| Formula | Symmetry | System | Theory | Remark | Result | experiment |
|---|---|---|---|---|---|---|
| Ga8Te3SeS4 | P1, triclinic | neutral selenium antisite on the tellurium site (site 1 of 3), 32-site supercell, all Δμ = 0 relative to the elemental phases | HSE06+D3(BJ) | doubtful: it includes the strain energy of another functional's geometry | formation energy E_f -0.54 eV | - |
| stannite Cu2HgGeTe4(100) | I-42m, tetragonal | 9.2 Å thick film | PBEsol | - | ionisation energy 4.83 eV | - |
| NbNiGe | I4/mmm | (001) surface, 19.3 Å film | r²SCAN-L | - | average DOS within approximately ±0.2 eV of the Fermi level 0.694 states/eV per atom | - |
| Cu3AsTe4 | Pmn21 | (110) surface, 10.9 Å film | r²SCAN+SOC | - | average DOS within approximately ±0.2 eV of the Fermi level 0.519 states/eV per atom | - |
| Al2BP2As | P3m1, trigonal | selenium-on-phosphorus substitution (next to 1 B), 1 of 18 replaced | HSE06 | - | calculated largest energy gap near the Fermi level 1.784 eV; calculated energy gap between occupied and unoccupied states 0.000 eV | - |
| BaSrLa2V2O8 | Amm2, orthorhombic | - | WC | - | calculated electronic band gap 0.00 eV | - |
| LaGa3Al | I4mm, tetragonal | neutral interstitial aluminum, 25-atom host supercell | r2SCAN | - | greatest distance moved by any host atom 0.559 Å | - |
| BaPt4Si4(100) | I4/m, tetragonal | 8.4 Å thick film | r²SCAN+SOC | doubtful: it includes the strain energy of another functional's geometry | specific surface energy 1.27 J/m^2 | - |
| MnFeAl2 | I-4m2, tetragonal | - | PBEsol | - | net magnetic moment μ 1.13 μB/atom | MnFeAl2 (alloy, Pm-3m): saturation moment per atom = 0.44 μB (2 K, SQUID) |
| Ba3Sr2Pd | Immm, orthorhombic | - | MS-PBEl | doubtful: it includes the strain energy of another functional's geometry | formation enthalpy -0.20 eV atom⁻¹ | - |
| In4Al7GeP12 | P1, triclinic | pair arrangement: intermediate | r²SCAN+D3(BJ)-ATM | doubtful: the reference from which the result counts may be unsound | pair association energy (negative favors association) -0.228 eV | - |
| CoMg3In | P4/mmm, tetragonal | - | r2SCAN | - | cell volume per atom 22.2 Å³ per atom | - |
| BaIr2Sn2(010) | Fddd, orthorhombic | 5.8 Å thick film | r²SCAN+D3(BJ) | - | specific surface energy 1.20 J/m^2 | - |
| CoPt4Ni3Si8 | Pm, monoclinic | neutral platinum-site vacancy (site 1 of 4), 32-atom host supercell | PBEsol+DMFT | - | largest long-lived d-shell local moment in the paramagnetic state 0.107 μ_B; maximum equal-time d-shell moment 1.329 μ_B | - |
| Rh2Ni3(001) | Immm, orthorhombic | 19.2 Å thick film | PBEsol | - | specific surface energy 2.55 J/m^2 | - |
| CrVP2O8F2 | P-1, triclinic | neutral fluorine-site vacancy, 28-atom host supercell | r²SCAN+rVV10 | doubtful | calculated largest energy gap near the Fermi level 0.495 eV | - |
| SnGe3Se3Te(010) | Cm, monoclinic | 8.1 Å thick film | PBEsol | - | specific surface energy 0.31 J/m^2 | - |
| B2Si2Ge2AsP | P-4 | - | MS2 | doubtful: it includes the strain energy of another functional's geometry | formation enthalpy -0.05 eV atom⁻¹ | - |
| PbSnSTe(010) | P21/m, monoclinic | 8.6 Å thick film | PBEsol | doubtful: this method may have relaxed the cell to another structure than the given one | specific surface energy 0.30 J/m^2 | - |
| Cd5Zn3S7Se | P3m1, trigonal | - | r2SCAN | - | cell parameter a 4.031 Å; unit cell dimension c 26.76 Å | - |
| ordered Al3Te2.5Se1.5 | Pm, monoclinic | - | LDA | - | calculated electronic band gap 0.00 eV | - |
| SrAg2GeS4(110) | Pmn21, orthorhombic | 10.6 Å thick film | HSE06 | - | ionisation energy 5.68 eV | - |
| Pt2SnSb3 | Pm, monoclinic | neutral platinum-site vacancy (next to 5 Sb and 1 Sn), 24-atom host supercell | HSE06 | - | average DOS within approximately ±0.4 eV of the Fermi level 0.303 states/eV per atom | - |
| In5AlP2As4 | P3m1 | neutral P vacancy (next to 4 In), 48-atom cell | r2SCAN | - | average outward displacement of the defect's nearest neighbors -0.211 Å; greatest distance moved by any host atom 0.676 Å | - |